Simulation summary

PET-OMat-S (machine-learned potential) predicts that orthorhombic CrLaS$_{3}$ (Pnma) has a volume per atom of 19.8 A^3/atom.
DFT-HSE06 gives monoclinic calcium dioxide (CaO$_{2}$) (C2/c) a volume per atom of 12.4 A^3/atom.
SevenNet-l3i5 (machine-learned potential) gives tetragonal InCuAu (I4mm) a volume per atom of 17.7 A^3/atom.
BEEF-vdW gives HfZrO (P3m1) a volume per atom of 15.9 A^3/atom.
PET-MAD-S 1.6 (machine-learned potential) gives BeZnS2 (Pmn21) a volume per atom of 16.9 A^3/atom.
Stillinger-Weber (force field) gives orthorhombic Zn$_{4}$CdSe$_{3}$Te$_{2}$ (Imm2) a volume per atom of 26.0 A^3/atom.
LAK predicts that tetragonal In$_{2}$Pd (I4/mcm) has a volume per atom of 22.4 A^3/atom.
MACE-MPA-0 (machine-learned potential) gives monoclinic Ru$_{2}$SiGe (P2$_{1}$) a volume per atom of 13.9 A^3/atom.
DFT-PBEsol predicts that orthorhombic B$_{2}$AsP (Pmc2$_{1}$) has a volume per atom of 12.5 A^3/atom.
r2SCAN+rVV10 gives tetragonal CuPtW (P4/nmm) a volume per atom of 14.0 A^3/atom.
DFT-PBEsol predicts that tetragonal IrRuO$_{4}$ (I4$_{1}$md) has a volume per atom of 10.4 A^3/atom.
EAM (force field) gives L12 AgPt$_{3}$ a volume per atom of 15.1 A^3/atom. Measurements on it find a volume of 14.83 Å³/atom (diffraction).